First-principles data

GGA-PBEsol gives the (010) surface of Cd3ZnS2Se2 (space group Amm2) (10.5 Å film) an IP of 5.04 eV. SG4 gives LaCu2(110) (space group No. 141) (12.7 Å slab) a work function Φ of 3.00 eV. HSE06 predicts that CaLa2Te3(10-10) (space group No. 164) (11.7 Å slab) has a computed E_gap of 0.00 eV. PET-OMAD-S (machine-learned potential) predicts that RhSn4 (space group Ccce) (remark: without LO-TO splitting) has a highest phonon wavenumber at q = 0 (without LO–TO splitting) of 182 cm-1. GGA-PBEsol gives the Cu_Co defect in W2RhCo (space group No. 139) (1-in-8 replacement) an average DOS within approximately ±0.4 eV of the Fermi level of 0.620 states/eV per atom. PBEsol+DMFT predicts that LaNiGe3(100) (space group No. 107) (4.4 Å slab) has a largest paramagnetic-state d-shell local moment at long times of 0.068 μ_B, a largest instantaneous d-electron local moment of 0.994 μ_B and a quasiparticle mass enhancement factor m*/mb of 1.131. HSE06 predicts that the Sb_Ca defect in CaAgTaS4 (space group No. 63) (1-in-4 replacement) (remark: doubtful: a hybrid seldom loses a moment, so this one has probably kept a false state from its start) has a computed largest energy gap near the Fermi level of 1.877 eV, a computed HOMO-LUMO gap of 0.000 eV, a net magnetic moment of the simulation cell (spin only) of 0.000 μ_B and a maximum site-projected spin moment of 0.000 μ_B. r2SCAN+D3(BJ)-ATM predicts that Ce2N2Se(10-11) (space group No. 164) (12.1 Å slab) (remark: doubtful: it includes the strain energy of another functional's geometry) has a surface energy γ of 1.49 J m⁻². HSE06 gives the (11-20) surface of PtNi2Si4 (space group R-3m) (7.3 Å film) a work function Φ of 4.99 eV. r²SCAN predicts that CoPt4 (space group I4/mmm) has an average DOS within approximately ±0.4 eV of the Fermi level of 1.077 states/eV per atom, a spin polarization near the Fermi level of -25.92 % and a maximum site-projected spin moment of 2.236 μ_B. r²SCAN predicts that In4Au8BiSb3 (space group No. 42) has a D_calc of 11.62 g/cc, a mean nearest-neighbor separation of 2.839 angstrom, an a-axis length of 8.650 angstrom, a unit-cell parameter b of 11.26 angstrom, a c lattice constant of 15.31 angstrom and an average bond length from Bi to its 6 closest atoms of 2.964 angstrom. HSE06 gives a (001)-oriented surface of C2S (Ca2SiO4) (space group No. 15) (14.9 Å slab) an IP of 7.56 eV. r²SCAN gives the V_Cu[0] defect in LaCu2Sb2S2O4 (space group No. 139) (44-atom host supercell) an average DOS within approximately ±0.4 eV of the Fermi level of 0.363 states/eV per atom. HSE06+D3 gives a sheet of In2S3 (space group Cm) (2 layers) a mean nearest-neighbor separation of 2.493 angstrom, an out-of-plane distance between the outermost atoms of 15.25 angstrom and an average interlayer spacing of 9.203 angstrom. GGA-PBEsol predicts that CuCoCl3I (space group No. 1) has an average DOS within approximately ±0.4 eV of the Fermi level of 0.725 states/eV per atom, a spin polarization near the Fermi level of -36.51 %, a G_Hill of 5.29 GPa, a VRH Young's modulus of 12.71 GPa, a maximum site-projected spin moment of 2.456 μ_B and a Hill-averaged Poisson ratio of 0.200. MACE-MPA-0 (machine-learned potential) gives the Bi_Sc defect (next to 3 Ge, 10 Sc and 2 Te) in Sc10Ge3Te3 (space group No. 189) (1-in-20 replacement) a ΔE_sub of 1.39 eV. HSE06 predicts that the Hg_In defect (site 2 of 3) in In3Al5P6As2 (space group No. 6) (1-in-6 replacement) has a computed largest energy gap near the Fermi level of 1.620 eV and a computed HOMO-LUMO gap of 0.000 eV. GGA-PBEsol predicts that MgLaYAl (space group No. 216) (remark: without LO-TO splitting) has a highest phonon wavenumber at q = 0 (without LO–TO splitting) of 221 cm-1. rVV10 gives FeGeOSe (space group No. 29) (remark: not the ground state) a maximum site-projected spin moment of 3.244 μ_B. GGA-PBEsol gives SrCaAu2Ga2(11-20) (space group No. 164) (9.1 Å slab) a work function Φ of 3.39 eV. HSE06 gives the Sb_Se defect in zinc(II) selenide (ZnSe) (space group No. 136) (1-in-16 replacement) a computed largest energy gap near the Fermi level of 1.782 eV and a computed HOMO-LUMO gap of 0.000 eV. Experiment gives undoped ZnSe (cubic, F-43m) a band gap of 2.67 eV (300 K). HSE06 gives Sc6Pd2GaSn3 (space group No. 107) a computed E_gap of 0.00 eV. N12 gives SrCa3Si2 (space group No. 26) an average volume per atom of 26.8 Å3/atom. r²SCAN gives the V_Ge[0] defect (site 2 of 7) in Sn5Ge7 (space group No. 156) (36-atom host supercell) (remark: doubtful) a net magnetic moment of the simulation cell (spin only) of 0.222 μ_B and a maximum site-projected spin moment of 0.027 μ_B. r²SCAN gives Mn3Sn (space group No. 225) (remark: not the ground state) an average DOS within approximately ±0.4 eV of the Fermi level of 0.819 states/eV per atom, a spin polarization near the Fermi level of -56.71 % and a maximum site-projected spin moment of 3.829 μ_B. In experiments on Mn3Sn (P63/mmc), the ordered moment is 2.54 μB (single crystal, for Mn, single-crystal neutron diffraction at 300 K). PBEsol+D3 predicts that a sheet of Sn2S3Se (space group Cm) (1 layer) (remark: doubtful) has an electron affinity (EA) of 5.28 eV. GGA-PBEsol gives the V_Sc[0] defect (site 1 of 2) in Sc3HfPt12 (space group No. 123) (supercell size: 32 atoms, reference: pure elements) a defect formation enthalpy ΔHf of 5.63 eV. GGA-PBEsol predicts that Ti2RuNi2Al5(101) (space group No. 123) (8.6 Å slab) has an average DOS within approximately ±0.2 eV of the Fermi level of 0.767 states/eV per atom. HSEsol gives WAg(010) (space group No. 67) (8.9 Å slab) (remark: doubtful: it includes the strain energy of another functional's geometry) a surface energy γ of 2.06 J m⁻². CAM-B3LYP gives potassium hexafluorophosphate (KPF6) (space group No. 148) a computed largest energy gap near the Fermi level of 13.26 eV and a computed HOMO-LUMO gap of 13.26 eV. r2SCAN+D3(BJ) predicts that the Sc_Nb defect (site 1 of 2) in HfNb3C4 (space group No. 65) (1-in-12 replacement) has a ΔE_sub of -0.63 eV. GGA-PBEsol gives V substituting for Ta in TaNi (space group P4/nmm) (1 in 16) an average DOS within approximately ±0.4 eV of the Fermi level of 0.576 states/eV per atom.